{"formula": "MgBeSe2", "sg": "Cm", "case": "As substituting for Se (next to 1 Be), 1 in 24", "xc": "DFT-HSE06", "lattice constant a [Å]": 12.94, "lattice constant b [Å]": 3.835, "lattice constant c [Å]": 6.957, "mean distance from the doped site to its nearest neighbour [Å]": 2.204, "change in volume per atom [%]": 0.082}
{"formula": "PbCd3S4", "sg": "Pm", "xc": "DFT-r2SCAN", "lattice constant a [Å]": 7.132, "lattice constant b [Å]": 4.178, "lattice constant c [Å]": 7.338}
{"formula": "Hf3S8Sn", "sg": "P2/m, monoclinic", "case": "lanthanum-for-hafnium substitution (site 1 of 2), 1 in 6", "xc": "rVV10", "lattice constant a [Å]": 5.717, "lattice constant b [Å]": 3.784, "lattice constant c [Å]": 13.09, "mean distance from the doped site to its 6 nearest neighbours [Å]": 2.885, "change in volume per atom [%]": 1.704}
{"formula": "CoGeIrTi", "sg": "I-4m2, tetragonal", "xc": "DFT-r2SCAN", "lattice constant a [Å]": 3.873, "lattice constant c [Å]": 7.090, "density [g/cm³]": 11.61, "mean distance to the nearest neighbour [Å]": 2.625, "shortest distance between two atoms [Å]": 2.625}
{"formula": "MgNaSb", "sg": "P4/nmm, tetragonal", "xc": "DFT-r2SCAN", "lattice constant a [Å]": 4.640, "lattice constant c [Å]": 7.641, "experiment": "a = 4.653, c = 7.64 Å (diffraction)"}
{"formula": "As2GeMg", "sg": "I-42d, tetragonal", "case": "selenium-for-magnesium substitution, 1 in 10", "xc": "DFT-r2SCAN", "lattice constant a [Å]": 6.028, "lattice constant c [Å]": 10.90, "mean distance from the doped site to its 4 nearest neighbours [Å]": 2.756, "change in volume per atom [%]": 0.369}
{"formula": "stannite-type CoCu2S4Sn", "case": "manganese-for-copper substitution, 1 in 8", "xc": "DFT-r2SCAN", "lattice constant a [Å]": 5.392, "lattice constant c [Å]": 10.80, "mean distance from the doped site to its 4 nearest neighbours [Å]": 2.395, "change in volume per atom [%]": 1.524}
{"formula": "BRh2RuSc", "sg": "P4/mmm, tetragonal", "xc": "DFT-r2SCAN", "lattice constant a [Å]": 4.071, "lattice constant c [Å]": 4.130}
{"formula": "Au2Ga2SnSr", "case": "(11-20)-oriented film, about 9 Å thick", "xc": "DFT-PBEsol", "lattice constant a [Å]": 7.511, "lattice constant b [Å]": 7.797, "mean distance to the nearest neighbour [Å]": 2.737, "height between the outermost atoms [Å]": 7.025}
{"formula": "Cd6Se5Te", "sg": "Pm", "case": "Zn substituting for Cd (site 5 of 6), 1 in 12", "xc": "DFT-r2SCAN", "lattice constant a [Å]": 7.551, "lattice constant b [Å]": 4.363, "lattice constant c [Å]": 10.68, "mean distance from the doped site to its 4 nearest neighbours [Å]": 2.503, "change in volume per atom [%]": -1.918}
{"formula": "HfNbV2O8", "sg": "Cm", "xc": "DFT-r2SCAN", "lattice constant a [Å]": 12.59, "lattice constant b [Å]": 3.861, "lattice constant c [Å]": 6.649}
{"formula": "Fe2K2O5Rb4", "sg": "Cm, monoclinic", "case": "barium-for-potassium substitution, 1 in 4", "xc": "DFT-PBEsol", "lattice constant a [Å]": 6.967, "lattice constant b [Å]": 11.38, "lattice constant c [Å]": 6.880, "mean distance from the doped site to its 4 nearest neighbours [Å]": 2.542, "change in volume per atom [%]": 0.584}
{"formula": "SrBiVO5", "sg": "P-1", "case": "F substituting for O (site 3 of 5), 1 in 20", "xc": "DFT-HSE06", "lattice constant a [Å]": 5.847, "lattice constant b [Å]": 7.164, "lattice constant c [Å]": 7.154, "mean distance from the doped site to its 2 nearest neighbours [Å]": 2.365, "change in volume per atom [%]": -0.695}
{"formula": "MoNi2Ru3", "sg": "Amm2, orthorhombic", "xc": "DFT-PBEsol", "lattice constant a [Å]": 4.227, "lattice constant b [Å]": 2.666, "lattice constant c [Å]": 13.61, "density [g/cm³]": 11.18, "mean distance to the nearest neighbour [Å]": 2.579, "shortest distance between two atoms [Å]": 2.554}
{"formula": "CdNa2S4Sn", "sg": "I-4, tetragonal", "xc": "DFT-r2SCAN", "lattice constant a [Å]": 6.447, "lattice constant c [Å]": 10.29}
{"formula": "ordered Sn0.2Si0.3Ge0.5", "sg": "Cm, monoclinic", "xc": "DFT-r2SCAN", "lattice constant a [Å]": 13.52, "lattice constant b [Å]": 4.072, "lattice constant c [Å]": 9.981}
{"formula": "SnPt2O6", "sg": "C2/m", "xc": "HSE06+D3", "lattice constant a [Å]": 12.51, "lattice constant b [Å]": 3.131, "lattice constant c [Å]": 5.670, "density [g/cm³]": 9.074, "mean distance to the nearest neighbour [Å]": 2.018, "β of the conventional cell [°]": 94.24}
{"formula": "AsGaInP", "sg": "P2, monoclinic", "case": "cadmium-for-indium substitution (site 1 of 2), 1 in 6", "xc": "DFT-r2SCAN", "lattice constant a [Å]": 5.728, "lattice constant b [Å]": 5.841, "lattice constant c [Å]": 9.097, "mean distance from the doped site to its 4 nearest neighbours [Å]": 2.566, "change in volume per atom [%]": -0.283}
{"formula": "Pt2S3Se5Ti2", "sg": "Pm, monoclinic", "xc": "r²SCAN+D3(BJ)", "lattice constant a [Å]": 6.188, "lattice constant b [Å]": 3.573, "lattice constant c [Å]": 11.31}
{"formula": "BaMnNiP2", "sg": "I-4m2, tetragonal", "case": "chromium-for-manganese substitution, 1 in 5", "xc": "DFT-r2SCAN", "lattice constant a [Å]": 3.784, "lattice constant c [Å]": 12.70, "mean distance from the doped site to its 4 nearest neighbours [Å]": 2.247, "change in volume per atom [%]": 0.609}
{"formula": "N3NbSr2", "sg": "C2/c, monoclinic", "case": "silicon-for-nitrogen substitution (site 3 of 4), 1 in 12", "xc": "DFT-HSE06", "lattice constant a [Å]": 6.116, "lattice constant b [Å]": 11.39, "lattice constant c [Å]": 12.83, "mean distance from the doped site to its nearest neighbour [Å]": 2.468, "change in volume per atom [%]": 5.294}
{"formula": "Ag2S", "sg": "Cmcm, orthorhombic", "xc": "DFT-r2SCAN", "lattice constant a [Å]": 4.754, "lattice constant b [Å]": 6.975, "lattice constant c [Å]": 7.390}
{"formula": "CeAgCd2", "sg": "Fm-3m", "xc": "DFT-PBEsol", "lattice constant a [Å]": 7.070, "density [g/cm³]": 8.887, "mean distance to the nearest neighbour [Å]": 3.061, "shortest distance between two atoms [Å]": 3.061}
{"formula": "Fe11Co2Pt2Ni", "sg": "Pmm2", "case": "Ga substituting for Fe (site 5 of 7), 1 in 22", "xc": "DFT-r2SCAN", "lattice constant a [Å]": 4.101, "lattice constant b [Å]": 5.823, "lattice constant c [Å]": 8.269, "mean distance from the doped site to its 14 nearest neighbours [Å]": 2.703, "change in volume per atom [%]": 0.281}
{"formula": "FeNb2", "sg": "I4/mcm, tetragonal", "case": "cobalt-for-iron substitution, 1 in 8", "xc": "DFT-r2SCAN", "lattice constant a [Å]": 6.006, "lattice constant c [Å]": 5.164, "mean distance from the doped site to its 10 nearest neighbours [Å]": 2.589, "change in volume per atom [%]": -0.119}
{"formula": "CdHg3SeTe3", "sg": "Amm2, orthorhombic", "case": "indium-for-mercury substitution (next to 1 Se and 3 Te), 1 in 12", "xc": "DFT-r2SCAN", "lattice constant a [Å]": 4.586, "lattice constant b [Å]": 9.203, "lattice constant c [Å]": 12.96, "mean distance from the doped site to its 4 nearest neighbours [Å]": 2.798, "change in volume per atom [%]": 0.957}
{"formula": "Si2Ti", "sg": "P3212, trigonal", "case": "tantalum-for-titanium substitution, 1 in 9", "xc": "DFT-r2SCAN", "lattice constant a [Å]": 4.716, "lattice constant c [Å]": 6.557, "mean distance from the doped site to its 10 nearest neighbours [Å]": 2.686, "change in volume per atom [%]": 0.336}
{"formula": "Ca2InPd", "sg": "P4/mmm, tetragonal", "case": "lead-for-indium substitution, 1 in 8", "xc": "DFT-r2SCAN", "remark": "doubtful: the k-mesh, or the interpolation on it, may be too coarse", "lattice constant a [Å]": 3.500, "lattice constant c [Å]": 8.135, "mean distance from the doped site to its 14 nearest neighbours [Å]": 3.524}
{"formula": "Ag4Ba2BiSn3", "sg": "P-4m2, tetragonal", "case": "indium-for-tin substitution (4-fold site), 1 in 12", "xc": "DFT-r2SCAN", "lattice constant a [Å]": 4.862, "lattice constant c [Å]": 11.65, "mean distance from the doped site to its 4 nearest neighbours [Å]": 2.946, "change in volume per atom [%]": 0.054}
{"formula": "Mg2O4Si", "sg": "Cmc21, orthorhombic", "case": "boron-for-silicon substitution, 1 in 6", "xc": "DFT-r2SCAN", "lattice constant a [Å]": 2.790, "lattice constant b [Å]": 9.503, "lattice constant c [Å]": 9.342, "mean distance from the doped site to its 6 nearest neighbours [Å]": 2.044, "change in volume per atom [%]": 2.046}
{"formula": "CMgN2", "sg": "P63/mmc, hexagonal", "case": "boron-for-carbon substitution, 25% B", "xc": "DFT-r2SCAN", "lattice constant a [Å]": 3.244, "lattice constant c [Å]": 9.581, "mean distance from the doped site to its 2 nearest neighbours [Å]": 1.326, "change in volume per atom [%]": 0.517}
{"formula": "chalcopyrite GeP2Zn", "sg": "I-42d, tetragonal", "case": "palladium-for-zinc substitution, 1 in 8", "xc": "DFT-r2SCAN", "lattice constant a [Å]": 5.440, "lattice constant c [Å]": 10.75, "mean distance from the doped site to its 4 nearest neighbours [Å]": 2.331, "change in volume per atom [%]": -0.125}